DFT results

When trigonal VTi2S3Se3 (P3m1, #156) is calculated with rVV10, the volume is 20.5 Å³ per atom.
When cubic SrYAl4 (F-43m, #216) is calculated with r2SCAN+D3(BJ), the E_form is -0.40 eV/atom.
When trigonal InAl3Sb4 (P3m1, #156) is calculated with SevenNet-l3i5 (machine-learned potential), the volume is 31.7 Å³ per atom.
Experimentally, CN (Pbca) has a refractive index of 1.462 (film, at 670 nm, 100 K, two-laser interferometry). When orthorhombic CN (Pnnm, #58) (-3% biaxial strain in the (010) plane) is calculated with HSE06+BSE, the BSE refractive index at 589 nm is 2.289.
When tetragonal MnRh4 (I4/m, #87) is calculated with r2SCAN+SOC (remark: not the ground state), the DOS within ~0.2 eV of EF is 0.988 states/eV per atom, the maximum atom-resolved spin moment is 3.801 Bohr magnetons and the largest magnitude of the atomic orbital moment μL is 0.023 Bohr magnetons.
When triclinic Mg2ScWS3O3 (P1, #1) is calculated with SCAN+rVV10, the DOS within ~0.4 eV of EF is 0.236 states/eV per atom.
When rhombohedral Ag2TeCl6 (R-3, #148) is calculated with HSE06+D3(BJ), the volume is 24.6 Å³ per atom.
We ran r2SCAN meta-GGA on monoclinic Sr4As2ClBr (P2/m, #10) (remark: without LO-TO splitting) and found that its ω_max(Γ) is 178 cm-1.
We ran HSE06 hybrid DFT on cubic Ba3CaAu (Pm-3m, #221) and found that its DOS within ~0.2 eV of EF is 0.782 states/eV per atom.
When orthorhombic AlPO4 (aluminum phosphate) (Cmmm, #65) (on the lattice of AlAsO4) is calculated with LAK, the theoretical Eg^dir is 2.485 eV.
When orthorhombic Cd2MgSTe2 (Imm2, #44) is calculated with r2SCAN meta-GGA, the volume is 30.8 Å³ per atom.
We ran PET-OMat-S (machine-learned potential) on monoclinic B3PAsSb (Cm, #8) (remark: without LO-TO splitting) and found that its ω_max(Γ) is 751 cm-1.
We ran SCAN+rVV10 on Nb6IrRh (Pm-3) and found that its volume is 16.8 Å³ per atom.
We ran HSE06 hybrid DFT on monoclinic Sr2PbS4 (P2_1/m, #11) (on the lattice of Sr2GeS4) and found that its theoretical Eg^dir is 1.978 eV.
When monoclinic Ga4AlP2Sb3 (Cm, #8) is calculated with HSE12s, the theoretical electronic band gap is 1.12 eV.
When MnFeGa2 (P4/mmm) is calculated with HSE06 hybrid DFT, the DOS within ~0.4 eV of EF is 0.275 states/eV per atom, the electron spin polarization in an energy window around EF is 0.89 % and the maximum atom-resolved spin moment is 3.974 Bohr magnetons.
We ran WC on Sr2PdPt (R3m) and found that its c13 is 14.21 GPa, its c33 is 32.93 GPa, its c44 is 3.29 GPa, its polycrystalline Poisson's ratio ν (Hill average) is 0.383, its polycrystalline longitudinal elastic wave velocity vl is 2.720 km/s and its shear sound speed (polycrystalline) is 1.183 km/s.
When trigonal Rb2AgRhH6 (P-3m1, #164) (-4.5% biaxial strain in the (0001) plane) is calculated with r2SCAN meta-GGA (remark: without LO-TO splitting), the ω_max(Γ) is 1848 cm-1.
When trigonal VTaCN (P31m, #157) is calculated with SOGGA, the theoretical electronic band gap is 0.00 eV.
We ran HSE06 hybrid DFT on tetragonal ZnGa2S4 (zinc thiogallate) (P-42m, #111) and found that its volume is 21.0 Å³ per atom.
We ran HSE06 hybrid DFT on trigonal CdHg2Zn3S6 (P3m1, #156) and found that its theoretical electronic band gap is 1.28 eV.
We ran HSE06 hybrid DFT on tetragonal Ti2NbB2 (P4/mbm, #127) and found that its E_form is -0.62 eV/atom.
When KVBrCl5 (Imm2) is calculated with r2SCAN meta-GGA, the density is 2.451 g/cm3, the mean NN distance is 2.430 Å, the cell parameter a is 6.821 Å, the unit-cell edge length b is 6.884 Å, the lattice parameter c is 10.02 Å and the nearest-neighbor distance averaged over Cl atoms is 2.258 Å.
When rhombohedral MgCd4S3Te2 (R3m, #160) is calculated with r2SCAN+SOC, the theoretical electronic band gap is 0.33 eV.
When tetragonal LiBSiS4 (I-4, #82) is calculated with DFT (PBEsol) (remark: without LO-TO splitting), the ω_max(Γ) is 664 cm-1.
When Hf3C (Immm) is calculated with vdW-DF3-opt2, the DOS within ~0.4 eV of EF is 0.774 states/eV per atom.
We ran DFT (PBEsol) on V5Ni (Cmmm) and found that its θD from the mean sound velocity is 431.7 K.
When trigonal CsGeSbI6 (P312, #149) (at 1 GPa) is calculated with PBE0, the theoretical Eg^dir is 3.679 eV.
We ran r2SCAN meta-GGA on hexagonal Nb4MoC2N3 (P-6m2, #187) and found that its volume is 10.9 Å³ per atom.
When trigonal NiSe2 (nickel diselenide) (P-3m1, #164) is calculated with r2SCAN+D3(BJ), the DOS within ~0.4 eV of EF is 0.433 states/eV per atom.
When monoclinic Y2SiGeO7 (P2_1/m, #11) is calculated with MACE-MPA-0 (machine-learned potential), the volume is 13.8 Å³ per atom.
When hexagonal NaBeP (P-6m2, #187) is calculated with DFT (PBEsol), the E_form is -0.43 eV/atom.